Simulation summary

Within PBEsol, the (110) surface of La5As4S (I4/mmm) (9.1 Å film) is found to have a γ_surf of 0.66 J/m^2. Within r2SCAN, Ca substituting for Sc (CaSc) in Sc2CdSe4 (I4_1/amd) (1 in every 8 substituted) is found to have a ΔE_sub of 1.43 eV. Within PBEsol+DMFT, a substitutional Cr dopant (CrCu) in fcc Cu (1 in every 27 substituted) is found to have a largest screened d-shell local moment in the paramagnetic phase of 3.931 μB and a maximum instantaneous local moment of a d shell of 4.065 μB. The (010) surface plane of Ag2ZnGeS4 (Pmn2_1) (thickness t = 13.9 Å) was studied in vdW-DF2 (remark: doubtful: it includes the strain energy of another functional's geometry), where its γ_surf equals 0.32 J/m^2. Ge substituting for Al (GeAl) (site 2 of 2) in In4Al2NP5 (Pm) (1 in every 4 substituted) was studied in PET-OMat-S (machine-learned potential), where its ΔE_sub equals 1.40 eV. Ga substituting for In (GaIn) (site 1 of 2) in InSb (Cmcm) (8.33% Ga doping) was studied in r2SCAN+D4+SOC (remark: doubtful: the k-mesh, or the interpolation on it, may be too coarse), where its density of states within about 0.4 eV of the Fermi energy equals 0.371 states/eV per atom. Pd substituting for Y (PdY) (15-fold site) in Mn5Si3-type Y5Si3 (1 in every 20 substituted) was studied in BEEF-vdW, where its density of states within about 0.4 eV of the Fermi energy equals 0.660 states/eV per atom. A neutral vacancy on the S sublattice (VS) (site 1 of 8) in NbW4S8Se2 (Cm) (supercell of 30 atoms) was studied in GFN1-xTB (tight binding), where its density of states within about 0.4 eV of the Fermi energy equals 0.431 states/eV per atom. Within rev-vdW-DF2, Tl2LiMnH6 (P-3m1) is found to have an average volume per atom of 12.5 A^3/atom. A (010) surface slab of Mg2CuNiGe2 (thickness ≈ 12 Å, indexed as {001} in the underlying tetragonal cell, In substituted for the outermost Mg) was studied in r2SCAN (remark: doubtful), where its density of states within about 0.2 eV of the Fermi energy equals 0.538 states/eV per atom. Within PBEsol, a neutral Sb-on-In antisite defect (SbIn) (site 1 of 3) in In5As2Sb3 (C2/m) (supercell of 30 atoms) is found to have a density of states within about 0.4 eV of the Fermi energy of 0.501 states/eV per atom. Within PBEsol, CaMg2S3 (Immm) is found to have an average volume per atom of 19.1 A^3/atom. InSbS4 (P2/m) was studied in rev-vdW-DF2, where its average volume per atom equals 22.9 A^3/atom. The (100) surface plane of AgGa2AsSe2 (I-4m2) (thickness t = 4.0 Å) was studied in r2SCAN, where its γ_surf equals 0.41 J/m^2. Bi substituting for Ta (BiTa) in 6H-Ba4Ta2O9 (P6_3/m) (1 in every 4 substituted) was studied in HSE06, where its computed widest band gap in the vicinity of the Fermi level equals 4.005 eV and its computed gap between the highest occupied and lowest unoccupied levels equals 4.005 eV. A (110) surface slab of TiRhAs (thickness t ≈ 8 Å (ordered-cell indices), P substitution at the outermost As sites) was studied in HSE03, where its computed minimum direct band gap equals 0.395 eV. Within HSE06, the (100) surface of Zn6S5Te (C2) (17.4 Å film) is found to have an average nearest-neighbor distance of 2.348 Å, a film thickness measured between the outermost atomic centers of 15.94 Å and a shortest interatomic distance of 2.275 Å. P substituting for Si (PSi) (site 8 of 13) in GeSi13 (Cm) (3.85% P doping) was studied in r2SCAN, where its lattice parameter along the a axis equals 16.67 Å, its b equals 3.877 Å, its c equals 9.378 Å, its doped-site bond distance d_avg, averaged over the 4 nearest neighbours equals 2.337 Å and its relative change in volume per atom equals -0.932 %. Within r2SCAN, Sc15WSi32 (P1) is found to have a density of states within about 0.4 eV of the Fermi energy of 0.340 states/eV per atom. The (010) surface of ScHfAu4 (C2/m) (7.0 Å film) was studied in r2SCAN, where its γ_surf equals 1.90 J/m^2. Within optB88-vdW, B substituting for C (BC) (site 1 of 4) in Si8C7Ge (Amm2) (1 in every 14 substituted) is found to have a computed gap between the highest occupied and lowest unoccupied levels of 0.000 eV. Within HSE06+D3(BJ), a neutral vacancy on the Se sublattice (VSe) (site 3 of 7) in Ti2Sn2SSe7 (P3m1) (supercell of 36 atoms) is found to have a computed widest band gap in the vicinity of the Fermi level of 0.598 eV and a computed gap between the highest occupied and lowest unoccupied levels of 0.598 eV. ZrTiGe2O8 (Cm) was studied in HSE06, where its computed widest band gap in the vicinity of the Fermi level equals 4.588 eV and its computed gap between the highest occupied and lowest unoccupied levels equals 4.588 eV. Within MACE-MPA-0 (machine-learned potential), Hf3ZrO8 (Pm) is found to have a speed of sound (shear waves, polycrystal) of 2.850 km/s and a Debye characteristic temperature from elastic data of 438.5 K. Ti2Nb3N5 (C2/m) was studied in PET-MAD-S 1.6 (machine-learned potential), where its average volume per atom equals 10.3 A^3/atom. A neutral vacancy on the Ga sublattice (VGa) in InGa2Te4 (I-4) (supercell of 35 atoms) was studied in MS0, where its density of states within about 0.4 eV of the Fermi energy equals 0.266 states/eV per atom. Within mBEEF, YMn2Ge2 (I4/mmm) is found to have a density of states within about 0.4 eV of the Fermi energy of 0.549 states/eV per atom, a spin polarization near the Fermi level of -44.31 % and a largest atomic spin magnetic moment of 3.759 μB. In experiments on YMn2Ge2 (I4/mmm), the ordered moment is 2.23 μB (for Mn, 2 K, neutron powder diffraction). Within PBEsol, Zn substituting for Ga (ZnGa) (site 2 of 3) in Y2RuNi3Ga4 (P-4m2) (1 in every 16 substituted) is found to have a ΔE_sub of 0.63 eV. An isolated sheet of MgPSe3 (R-3) (3-layer slab) was studied in HSEsol, where its ionization energy equals 6.62 eV. Within r2SCAN, the (100) surface of In4GaP5 (I-4) (13.7 Å film) is found to have a γ_surf of 1.08 J/m^2. Sn2HfSiO6 (R3) was studied in LDA (remark: doubtful: it includes the strain energy of another functional's geometry), where its ΔEf equals -2.66 eV/atom. A neutral vacancy on the Cu sublattice (VCu) in CoCuSnBi (P3m1) (supercell of 36 atoms) was studied in r2SCAN+SOC, where its density of states within about 0.4 eV of the Fermi energy equals 0.636 states/eV per atom.